* Al4 C3 N1 Sm1 (space group Cm, #8): r²SCAN formation energy per atom -0.6 eV/atom
* Cd1 In2 S6 Zr1 (space group I4₁md, #109): r2SCAN+rVV10 average volume per atom 24 Å³/atom
* Bi2 Mg6 O9 (space group P1̄, #2): r²SCAN G-modulus 68 GPa, E 163 GPa
* Al3 F11 (space group P2₁/c, #14): r²SCAN formation energy per atom -3.3 eV/atom
* (110) Ir4 K1 O24 Sr7 Ta4 surface (space group P4̄, #81): r²SCAN surface formation energy 1.5 J/m²
* Be4 Gd1 Hg14 Li1 Se20 (space group P1, #1): HSE computed E_gap 1.0 eV
* MoSiO2(PO4) (space group P21/c): r2SCAN+U+rVV10 average volume per atom 12 Å³/atom
* Al2 B1 Cu1 Ge1 N8 Si2 Zn1 (space group Pc, #7): HSE formation energy per atom -0.8 eV/atom
* (001) C6 Sb2 Sn2 Zr9 surface (space group P2/m, #10): r²SCAN surface formation energy 0.1 J/m²
* tetragonal SrSnO₃: HSE average volume per atom 13 Å³/atom [experiment: SrSnO3 (Pnma): volume 13.13 Å³/atom (diffraction)]
* Cs7 Sb1 Te2 (space group Immm, #71): r2SCAN+rVV10 net magnetic moment μ 0.0 μB per atom
* La3 Li1 S7 Si1 (space group P6₃, #173): HSE computed E_gap 2.8 eV
* (001) Hf1 Ni1 Pd1 surface (space group P4/nmm, #129), spin-unpolarized: r²SCAN work function Φ 4.4 eV
* F1 Li3 Te1 (space group Pm3̄m, #221): r²SCAN average volume per atom 15 Å³/atom
* Au2 N5 Ti6 (space group P4/mmm, #123): r²SCAN formation energy per atom -1.4 eV/atom
* Ge1 Hf1 Te4 (space group Cmc2₁, #36): HSE computed E_gap 0.8 eV [experiment: optical gap 0.6 eV (assuming an indirect gap, at room temperature, from a Tauc plot of absorption)]